Fe6PtNi2 (P-3m1); HISS (remark: doubtful: it relaxed to a cell whose proportions differ from the given one's by over 8%); calculated bandgap 0.00 eV
Rh6CoNiAl8 (I4/mmm), +3% biaxial strain in the (001) plane, other dimensions held; HSE06; calculated bandgap 0.00 eV
ZrV2N (P4/nmm); OFR2; calculated bandgap 0.00 eV
Zr2TaTe6 (C2/m); HSE06; calculated bandgap 0.00 eV
ordered Mg0.5Hg0.5Te (Fdd2); DD-r2SCANH; calculated bandgap 1.76 eV
Ba2CdSeO6 (Fm-3m), on the lattice of Ba2MgSeO6; GW (G0W0@r2SCAN); calculated bandgap 2.45 eV
CsHgAlCl6 (P312); GW (G0W0@HSE06); calculated bandgap 5.72 eV
Mg6ZnAl (Cmmm), P4/mmm order; PBEsol; calculated bandgap 0.00 eV
Ca2LuAgTe4 (P2/m); HSE06; calculated bandgap 1.28 eV
MgBi2Te4 (R-3m); DD-r2SCANH; calculated bandgap 1.21 eV
C24H56BiI9N4 (P-1), -1.5% uniaxial strain along [010]; HISS; calculated bandgap 3.17 eV [measured: unstrained C24H56BiI9N4 (P-1): optical gap = 1.58 eV (absorption onset)]
InGa3P2Sb2 (Cmm2), +1.5% uniaxial strain along [100]; HSE06; calculated bandgap 0.57 eV
GeSi5 (P2/c); SCAN0; calculated bandgap 1.84 eV
ScAl2BN4 (R3m); CAM-B3LYP; calculated bandgap 7.40 eV
Cu3As2O8 (P-1), -0.75% uniaxial strain along [100]; HSE06 (remark: not the ground state); calculated bandgap 3.32 eV
Li2SiSeO6 (R3); PBEsol; calculated bandgap 3.23 eV
titanium carbide (TiC) (P-6m2); HSE06; calculated bandgap 0.00 eV
Ag2HgSiSe2Te2 (Pm), -3.6% uniaxial strain along [001]; HSE06; calculated bandgap 0.54 eV
CaCu2O3 (Pmmn), -1.5% uniaxial strain along [100]; HSE06; calculated bandgap 0.00 eV
TaNb3W2Mo6 (Immm), at 9 GPa; PBEsol; calculated bandgap 0.00 eV
Bi4SnSe4 (C2/m); HSE06 (remark: doubtful: the gap is so narrow that the bands may be crossed or inverted); calculated bandgap 0.12 eV
Hf4FeCu3 (Pmmm), +2.4% biaxial strain in the (001) plane; OFR2; calculated bandgap 0.00 eV
Ni5Sn (Cmmm), +3% biaxial strain in the (001) plane, other dimensions held; r2SCAN; calculated bandgap 0.00 eV
SbBPAs (R3m); vdW-DF-C09; calculated bandgap 0.00 eV